| Compound | Space group | System | Functional | Remark | Result | lab value |
|---|---|---|---|---|---|---|
| K₈NaLi₃As₄ | Imm2 | - | evGW0@PBEsol | - | calculated E_gap 0.95 eV | - |
| C₄H₁₂CuN₂O₆ | C2/c | - | TM | doubtful: it includes the strain energy of another functional's geometry | formation energy per atom -0.63 eV atom⁻¹ | - |
| Cr₅Ru₃ | Cmmm | lattice parameters set to Cr₅Fe₃ values | r2SCAN | - | incompressibility 297 GPa | - |
| CrMnPt₆ | P4/mmm | - | LDA | - | net magnetic moment μ 0.81 μ_B/atom | - |
| Ga3Al2P4Sb | Imm2 | +1.5% biaxial strain in the (001) plane | GFN1-xTB (tight binding) | - | strain-induced change in total energy 2.976 meV/atom; average in-plane stress (tensile positive) 1.357 GPa | - |
| ScAuSn | P6̄m2 | - | revTPSS | - | density of states within about 0.2 eV of the Fermi energy 0.508 states/eV per atom; average electron speed at the Fermi level 5.162 10⁵ m/s | - |
| ZrPtSe₂Te₂ | P3̄m1 | - | rev-vdW-DF2 | - | volume per atom 24.8 Å³ per atom | - |
| Pb₃ZnSe₂Te₂ | R3̄m | - | PBEsol | - | volume per atom 27.9 Å³ per atom | - |
| Pt₄NiCd | P4/mmm | - | LDA | - | incompressibility 251 GPa | - |
| Ba₄AgAu₂Bi | R3m | ordered, space group R3m, 25% unlike pairs | PET-OMat-S (machine-learned potential) | - | volume per atom 35.8 Å³ per atom | - |
| CaMn₂P₂ | P3̄m1 | - | N12 | - | density of states within about 0.2 eV of the Fermi energy 0.813 states/eV per atom; spin polarisation in the vicinity of the Fermi level -12.70 %; largest atomic spin magnetic moment 1.419 μ_B | - |
| Nb5VCoAg | Pmm2 | - | PET-OMat-S (machine-learned potential) | without LO-TO splitting | ω_max(Γ) 282 cm^-1 | - |
| TiSHCl | R3m | (0001) biaxial strain, ε = -0.8% | TM | - | electron effective mass 1.50 mₑ | - |
| Mo₅Cr | C2/m | [010] axis strained uniaxially by -0.5% | OFR2 | - | density of states within about 0.2 eV of the Fermi energy 0.623 states/eV per atom | - |
| AgGaSeSO₈ | C2/m | ordered, space group C2/m, 100% unlike pairs | PBEsol | doubtful | direction-averaged hole mass m_h (harmonic mean) 4.872 mₑ | - |
| Na₂CuSnCl₆ | R3 | - | PET-OMat-S (machine-learned potential) | - | volume per atom 24.7 Å³ per atom | - |
| MgPb₃Se₃Te | Pmm2 | - | PBEsol | - | volume per atom 27.9 Å³ per atom | - |
| LaIrCoSi₂ | I4̄m2 | - | rMS-RPBEl | - | volume per atom 16.7 Å³ per atom | - |
| D03 Fe₃Ge | - | [111] axis strained uniaxially by +1% | MS2 | - | density of states within about 0.2 eV of the Fermi energy 0.830 states/eV per atom; average electron speed at the Fermi level 3.311 10⁵ m/s; spin polarisation in the vicinity of the Fermi level -29.76 %; largest atomic spin magnetic moment 2.418 μ_B; strain-induced change in total energy 1.530 meV/atom; σ_uniaxial (tensile > 0) 0.503 GPa | unstrained Fe3Ge (Pm-3m): ordered moment = 2.2 μB (for Fe, magnetization and Mossbauer spectroscopy) |
| Zr4PbC2Se | P-6m2 | - | HSE06 | - | volume per atom 17.3 Å³ per atom | - |
| Be₂SnPbBi₄ | I4̄ | - | HSE06 | doubtful: it includes the strain energy of another functional's geometry | formation energy per atom 0.18 eV atom⁻¹ | - |
| B₅Al₃PSb₇ | Pmm2 | uniaxial ε_[100] = -2.4%, ε_⊥ = 0 | MACE-MPA-0 (machine-learned potential) | - | strain-induced change in total energy 5.353 meV/atom; σ_uniaxial (tensile > 0) -3.442 GPa | - |
| MnRe₂O₈ | P3̄m1 | - | HSE06 | not the ground state | net magnetic moment μ 0.45 μ_B/atom | - |
| HfVNb₂N₂ | Amm2 | - | MACE-MPA-0 (machine-learned potential) | - | formation energy per atom -0.93 eV atom⁻¹ | - |